Q: What does DFT-LDA give for BaNiSn2 (R-3m)?
A: The volume is 25.4 Å³/atom.

Q: What does r2SCAN meta-GGA give for MgTaGe (No. 129)?
A: The volume is 18.6 Å³/atom.

Task: estimate the HSE06 hybrid DFT result for Sc3RhNi2 (P4/mmm).
Answer: volume 16.0 Å³/atom

Q: What does DFT (PBEsol) give for BSiPN4 (No. 146)?
A: The volume is 11.8 Å³/atom.

Task: estimate the HSE06 hybrid DFT result for Nb2GeC MAX phase (No. 194).
Answer: volume 14.1 Å³/atom

Q: What does GFN1-xTB (tight binding) give for Ga5AlP4As2 (No. 156)?
A: The volume is 23.9 Å³/atom.

Task: estimate the rVV10 result for GeSbSe3 (R-3).
Answer: volume 27.7 Å³/atom

Task: estimate the DFT (PBEsol) result for Ba2CaAu (No. 123).
Answer: volume 39.7 Å³/atom

Q: What does DFT (PBEsol) give for GeSb2Se2Te2 (R-3m) (-1% biaxial strain in the (10-10) plane)?
A: The volume is 26.0 Å³/atom.

Q: What does r2SCAN meta-GGA give for RhCu2Al2 (No. 156)?
A: The volume is 14.3 Å³/atom.

Task: estimate the DFT (PBEsol) result for Li2InBS4 (No. 82).
Answer: volume 18.5 Å³/atom

Task: estimate the r2SCAN meta-GGA result for MoAs2 (C2/m) (at 5 GPa).
Answer: volume 16.5 Å³/atom
As measured, MoAs2 (C2) at ambient pressure has a volume of 16.77 Å³/atom (diffraction).

Q: What does r2SCAN meta-GGA give for AgIn2PSe2 (No. 119) ((001)-plane biaxial strain: +0.5%)?
A: The volume is 27.4 Å³/atom.

Q: What does PET-OMat-S (machine-learned potential) give for Nb7Ir (No. 139)?
A: The volume is 17.7 Å³/atom.

Q: What does PET-OMat-S (machine-learned potential) give for BeZnSeTe (P3m1) (at 0.5 GPa)?
A: The volume is 23.0 Å³/atom.

Task: estimate the DFT-LDA result for Ba4O3 (No. 215) ((111)-plane biaxial strain: +2.4%).
Answer: volume 30.2 Å³/atom